Computed values

compound, symmetry, case, theory, remark, result, measured
Au3In3N2Bi2, P4mm, -, GGA-PBE, -, atomic volume 22 Å3/atom, -
CaFCl, P63/mmc, +1.5% uniaxial strain along [1-100], PET-OMAD-S (machine-learned potential), -, atomic volume 18 Å3/atom, unstrained CaFCl (P4/nmm): volume = 17.23 Å³/atom (diffraction)
CoNi3Ge2Si2, Pm, uniaxial strain ∥ [001]: +0.5%, PET-OMat-S (machine-learned potential), -, atomic volume 13 Å3/atom, -
CoZn2Sb2O8, C2/c, -, PBE+U, -, maximum local spin moment 2.730 Bohr magnetons, -
Ba6ZrSnO2, P4/mmm, uniaxial strain ∥ [001]: +3%, PET-MAD-S 1.6 (machine-learned potential), -, E_strained − E_unstrained 3.320 meV atom⁻¹; longitudinal stress in uniaxial tension (+) or compression (−) 1.032 GPa, -
ordered Na0.5Li0.5Cl, P4/mmm, -, LDA, without LO-TO splitting, highest Γ-point phonon frequency 264 cm-1, -
Sr2HfMnO6, P4/mmm, P = 5 GPa, GGA-PBEsol, not the ground state, maximum local spin moment 2.643 Bohr magnetons, -
schafarzikite-type CoSb2O4, -, -, r²SCAN, -, maximum local spin moment 2.573 Bohr magnetons, "ordered moment = 3.73 μB (for Co, neutron powder diffraction)"
anatase titania, -, uniaxial strain ∥ [001]: +2.4%, GFN1-xTB (tight binding), -, lowest optical-branch frequency at the BZ center (negative for an imaginary mode) -109.0 cm-1, -
Sr2RuNbO6, C2/m, (001) plane strained biaxially by +0.8%, MACE-MPA-0 (machine-learned potential), -, atomic volume 13 Å3/atom, -
ordered Si2.5Ge0.5N4, Cc, uniaxial strain ∥ [100]: -1.6%, revPBE+D3(BJ), -, computed minimum direct energy gap 4.575 eV, -
In, I4/mmm, -, GGA-PBE, -, atomic volume 27 Å3/atom, volume = 26.02 Å³/atom (diffraction)
BaCaRu2O6, P4/mmm, -, MACE-MPA-0 (machine-learned potential), -, formation enthalpy -1.8 eV atom⁻¹, -
SbTe4, P4/mcc, on the lattice of NbTe4, GGA-PBEsol, -, ⟨d_NN⟩ 2.908 Å; average distance from the Sb site to its 8 nearest neighbors 3.182 Å, -
SrZrO2Se, P4/mmm, -, MACE-MPA-0 (machine-learned potential), -, elastic tensor component C44 26.76 GPa; Voigt-Reuss-Hill Poisson ratio ν_VRH 0.281; polycrystalline P-wave velocity 5.810 km/s; shear sound speed (polycrystalline) 3.206 km/s; elastic Debye temperature θ_D 395.2 K, -
Ag3VO4 (silver orthovanadate), C2/c, -, PBE+U, -, atomic volume 15 Å3/atom, "volume = 14.58 Å³/atom (100 K, diffraction)"